Simulation summary

Hf3S4Se2 (space group Cm, #8) by DFT (LDA) => hole mass (harmonic mean over directions) 0.358 m_e
In2PSb (space group R3m, #160) by revPBE+D3(BJ) => computed band gap 0.00 eV
Ge3S2Sn2Te3(010) surface (space group Cm, #8), film thickness 4.1 Å by PET-MAD-S 1.6 (machine-learned potential) => surface energy 0.19 J/m2
matlockite-type FISr, two-dimensional (2D) nanosheet, 2-layer-thick film by PBE+D3(BJ) => ionization potential 6.69 eV
AgNiSn2(10-10) surface (space group P-3m1, #164), film thickness 7.2 Å by DFT-PBE => mean distance to the nearest neighbour 2.599 Å, distance between the film's outermost nuclei 5.564 Å, shortest distance between two atoms 2.548 Å
FeCoNi (space group P3m1) by SevenNet-0 (machine-learned potential) => volume 10.6 Å³/atom
Al2C2Hf3W (space group P3m1, #156), B on the C site (BC) (next to 3 Hf and 3 W), 1 out of 8 by r²SCAN+rVV10 (remark: doubtful: it includes the strain energy of another functional's geometry) => substitution energy 0.23 eV
AlBN2, two-dimensional (2D) nanosheet by RPBE => electron affinity 1.11 eV
CuRh(11-20) surface (space group P-6m2, #187), film thickness 4.0 Å by DFT-PBE (remark: doubtful) => largest spin moment on one atom 0.002 μB, spin polarisation near the Fermi level -2.64 %
β-MnNi(110) surface, film thickness 10.3 Å by rev-vdW-DF2 (remark: doubtful: it includes the strain energy of another functional's geometry) => surface energy 2.00 J/m2
Fe3Ni2(0001) surface (space group R-3m, #166), film thickness 12.3 Å by MACE-MPA-0 (machine-learned potential) => surface energy 2.58 J/m2
AuI4Tl (space group P21/c, #14), two-dimensional (2D) nanosheet, 1L by DFT-PBEsol => computed band gap 0.69 eV
Ni3Pt2(001) surface (space group C2/m, #12), film thickness 4.2 Å by vdW-DF-cx => work function 4.62 eV
AlCo, (110)-oriented film, roughly 8 Å in thickness, outermost Al sites occupied by Ti by RPBE => density of states within about 0.2 eV of the Fermi level 0.920 states/eV per atom
AlGaO3 (space group R3c, #161), neutral missing Ga atom (VGa), 40-atom supercell by r²SCAN+rVV10 => net spin moment of the cell 3 μB, largest spin moment on one atom 0.476 μB
MoSeTe (space group P3m1, #156), two-dimensional (2D) nanosheet, 2-layer-thick film by MS2 (remark: doubtful) => electron affinity 4.94 eV
S (space group P3121, #152), biaxially strained by +1.5% in the (0001) plane by HSE06@PBE => computed widest gap near the Fermi level 2.909 eV, computed gap between filled and empty levels 2.909 eV [expt.: unstrained S (orthorhombic, Fddd): band gap = 2.6 eV]
K3RbTa4O12 (space group C2) by DFT-PBEsol => volume 15.9 Å³/atom
CGe3 (space group P3m1, #156) by PET-MAD-S 1.6 (machine-learned potential) => bulk modulus 94 GPa
GaN(10-10) surface, film thickness 11.0 Å by DFT (LDA) => ionization potential 6.07 eV [expt.: GaN (P63mc): ionisation energy = 7.5 eV (p-type; sum of electron affinity and band gap)]
HgO4S (space group Pmn21, #31) by DFT-PBEsol => computed widest gap near the Fermi level 2.314 eV, computed gap between filled and empty levels 1.472 eV [expt.: band gap = 4.13 eV (298 K, UV-Vis-NIR transmittance)]
HfSn2Te8Zr, two-dimensional (2D) nanosheet by DFT-PBEsol (remark: doubtful: it includes the strain energy of another functional's geometry) => energy of mixing from ZrSnTe4 and HfSnTe4 as such sheets 0.040 meV/atom
Al2Ga2N3P(110) surface (space group Fmm2, #42), film thickness 11.9 Å by HSE06@PBE => electron affinity 3.38 eV
Li2PdO2 (space group Immm) by DFT (LDA) => computed widest gap near the Fermi level 1.025 eV, computed gap between filled and empty levels 1.025 eV
HfSiS (space group P4/nmm), neutral Si vacancy, under -1% of biaxial strain in the (001) plane, 24-atom cell, from the pure elements by DFT-PBEsol => formation energy 2.20 eV
In4GaP5 (space group Imm2) by DFT-PBEsol => computed band gap 0.68 eV [expt.: Ga0.2In0.8P (alloy, F-43m): band gap = 1.54 eV (single crystal, 300 K, direct, absorption)]
WTiTe2Se2, sheet by DFT-PBEsol => mean distance to the nearest neighbour 2.578 Å, height between the outermost atoms 3.840 Å, lattice constant b 6.051 Å, mean distance from Te to its 3 nearest neighbours 2.761 Å, mean distance from Se to its 3 nearest neighbours 2.525 Å
InGa3O6 (space group Cm), Si substituting for Ga (site 1 of 3), 11.1% Si by DFT-r2SCAN => computed widest gap near the Fermi level 2.191 eV, computed gap between filled and empty levels 0.000 eV [expt.: (In0.25Ga0.75)2O3 (alloy): band gap = 4.55 eV (film)]
CuOSSr (space group Pm, #6) by DFT-r2SCAN => density of states within about 0.4 eV of the Fermi level 0.304 states/eV per atom
Al6Pt6W (space group Cm, #8), neutral missing Al atom (VAl) (site 1 of 4), pure-element reservoirs, 26-atom supercell by DFT-PBE (remark: doubtful: it includes the strain energy of another functional's geometry) => formation energy 1.49 eV
MgO(001) surface, film thickness 12.6 Å by DFT-PBE (remark: doubtful: it includes the strain energy of another functional's geometry) => surface energy 0.83 J/m2 [expt.: surface energy = 1.2 J/m² (rock-salt, (001) face)]
AsGa(110) surface, film thickness 4.0 Å by vdW-DF-C09 => surface energy 0.68 J/m2 [expt.: surface energy = 0.76 J/m² (single crystal, (110) face, double cantilever beam)]